According to DFT-r2SCAN, TmHS (space group P6̄m2) (temperature: 300) has a lattice thermal conductivity κL in the c direction at room temperature from the phonon BTE with the r2SCAN functional of 22.37 W m-1 K-1.
According to r²SCAN, at 300 K with vibrations, BeMoO4 (space group P3121) has a V(300 K) from r2SCAN with phonon contributions of 14.61 Å^3/atom.
According to r²SCAN+U, MnLiF₃ (space group R3c) has a bulk modulus of 62 GPa.
According to DFT-r2SCAN, Zr₃C₂Cl₂ (space group P3m1) has a formation energy of -1.5 eV atom⁻¹.
At the DFT-r2SCAN level, Be2H2Se (space group I-42d) shows a V/N of 11 Å^3/atom.
According to DFT-PBEsol, Ti₅Si₃ (space group I4/mcm) has a bulk modulus of 153 GPa. When Ti5Si3 (P63/mcm) is measured, the bulk modulus is 140 GPa (single crystal, Hill average of elastic constants measured by resonance).
At the r²SCAN, of the electrons alone, at long wavelengths level, BeMgSiO₄ (space group Pnma) shows an optical birefringence of 0.044 and an index of refraction of 1.707.
According to DFT-r2SCAN, MoTa (space group Imma) has a bulk modulus of 239 GPa.
At the DFT-PBEsol level, Tl₆ZnCs₆Ge₆ (space group R3̄) shows a shear modulus of 4 GPa and a Young's modulus (Y) of 10 GPa.
According to r²SCAN+rVV10, Si₃C₄ (space group Pbam) has a magnetic moment of 0.0 Bohr magnetons per atom.
At the DFT-r2SCAN level, δ-Ga₂O₃ shows a magnetic moment of 0.0 Bohr magnetons per atom.
According to strained cells' stresses (r²SCAN+rVV10), HgInAlTe4 (space group I-4) (temperature: 600, bands: hse06, carriers: holes, doping: 19) has a longitudinal elastic constant supplied to AMSET of 51 GPa.